Formula, Space group, Case, lab value, Theory, Remark, Result
TaNbAu₈Ag₂, #123, uniaxial [001] strain of -0.75%, -, PBEsol, -, "density of states within about 0.4 eV of the Fermi level 0.468 states/eV per atom; uniaxial stress, positive in tension -0.388 GPa"
BaRuGeO₆, #149, -, -, PBEsol+DMFT, -, largest lasting moment of a d shell in the paramagnet 1.493 μB; largest instantaneous moment of a d shell 2.133 μB
PSF₃, #31, under an applied pressure of 6 GPa, -, rev-vdW-DF2, -, hole mass (harmonic mean over directions) 1.458 m_e
TiW₂Mo₄Al, #166, "R-3m site ordering, fraction of unlike pairs = 100%", -, r²SCAN, -, volume 15.6 Å³/atom
Zr3O, R-3c, +1.5% uniaxial strain along [11-20], -, PET-OMat-S (machine-learned potential), -, "energy relative to the unstrained cell 1.540 meV/atom; uniaxial stress, positive in tension 1.833 GPa"
Li₄SnSiS₆, #1, uniaxial [100] strain of +4.5%, -, HSE06, -, volume 21.2 Å³/atom
beta-BeO, -, -, volume 6.97 Å³/atom (diffraction), Tersoff (force field), -, volume 7.9 Å³/atom
Ge₂Se₃, #15, -, -, r²SCAN, doubtful: it relaxed to a cell whose proportions differ from the given one's by over 8%, energy of formation -0.05 eV/atom
VAu4, C2/m, -, "VAu4 (I4/m): ordered moment 1 μB (for V, pulsed-field magnetization)", PBEsol, -, density of states within about 0.4 eV of the Fermi level 0.763 states/eV per atom; largest spin moment on one atom 2.022 μB
W₄AuGeC₂, #187, lattice fixed to that of Cr₄AuGeC₂, -, HISS, -, density of states within about 0.2 eV of the Fermi level 0.433 states/eV per atom
NbMo₅N₃, #156, -, -, PBEsol, -, bulk modulus 315 GPa
ordered W₀.₅Mo₀.₅, #227, -, -, EAM (force field), -, bulk modulus 291 GPa